SrTiN2 (P4/nmm): theory against experiment

Band gap: measured: 1.63 eV (polycrystal, optical absorption edge) | calculated: DFT-LDA 0.67 eV; MGGAC 1.42 eV; PBEsol+SOC 0.68 eV; HSE06 hybrid DFT 1.96 eV; GW (G₀W₀@PBE) 1.88 eV; HSEsol 1.87 eV; mBJ 1.61 eV; WC 0.73 eV; GW (G₀W₀@r²SCAN) 2.06 eV; TASK 1.51 eV; r2SCAN meta-GGA 1.18 eV; DFT (PBEsol) 0.72 eV; RS-DDH 1.63 eV; EV93 1.00 eV
Lattice constant a: measured: 3.882 Å (powder, diffraction); 3.88 Å (powder X-ray diffraction) | calculated: DFT (PBE) 3.898 Å; HSE06 hybrid DFT 3.866 Å; r2SCAN meta-GGA 3.884 Å; DFT (PBEsol) 3.855 Å
Lattice constant c: measured: 7.699 Å (powder X-ray diffraction); 7.701 Å (powder, diffraction) | calculated: r2SCAN meta-GGA 7.719 Å; HSE06 hybrid DFT 7.699 Å; DFT (PBE) 7.758 Å; DFT (PBEsol) 7.646 Å